{"compound": "beta-krypton difluoride", "system": "under an applied pressure of 1.5 GPa", "method": "r2SCAN+rVV10", "lattice parameter a [Å]": 4.395, "lattice parameter c [Å]": 5.564, "D_calc [g/cm^3]": 3.764, "mean nearest-neighbour distance [Å]": 1.894, "shortest center-to-vertex distance in the Kr coordination polyhedron [Å]": 1.894, "maximum first-shell Kr–neighbour separation r_max [Å]": 1.894, "measured": "KrF2 (P42/mnm) at ambient pressure: a = 4.585, c = 5.827 Å (193 K); KrF2 (tetragonal) at ambient pressure: density 3.24 g/cm³ (298 K)"}
{"compound": "HgSbP", "space_group": "P3m1", "method": "DFT (PBEsol)", "lattice parameter a [Å]": 3.834, "lattice parameter c [Å]": 5.455, "D_calc [g/cm^3]": 8.448, "mean nearest-neighbour distance [Å]": 2.724}